First-principles data

formula; space group; system; measured; theory; calculated band gap [eV]
Be12V; I4/mmm; -1% biaxial strain in the (001) plane; unstrained Be12V (I4/mmm): band gap = 0 eV (a metal, no gap); DFT-PBEsol; 0.00
Al3PAs2; Imm2; under uniaxial strain of -1.5% in the [010] direction, other dimensions fixed; -; PBE+D3; 1.40
marcasite-type OsP2; Pnnm; +2% uniaxial strain along [100], other dimensions held; unstrained OsP2 (Pnnm): band gap = 1.13 eV (powder, 298 K, diffuse reflectance); GW (G₀W₀@PBE); 0.94
Mg4SnSiO8; P3m1; +1% [0001] uniaxial strain; -; DFT (LDA); 2.84
Nb2CN; R-3m; +1% biaxial strain in the (10-10) plane; -; DFT (LDA); 0.00
ScInN2; P3m1; -; -; DFT-PBEsol; 1.13
Li2O; Pn-3m; -; Li2O (Fm-3m): band gap = 8.0 eV (single crystal); DFT-PBEsol; 2.69
KLaTi2O6; Pmm2; -; -; DFT-HSE06; 3.63
Cs3RbCl4; Cmmm; +2% equibiaxial strain in (001); -; HSE06@PBE; 6.02
Zr3GeO8; Cmmm; -; -; DFT-HSE06; 4.00
LiAuS2; P1; -; -; DFT-PBEsol; 0.32
PbZnTe2; P63mc; -; -; HSE06@PBE; 0.97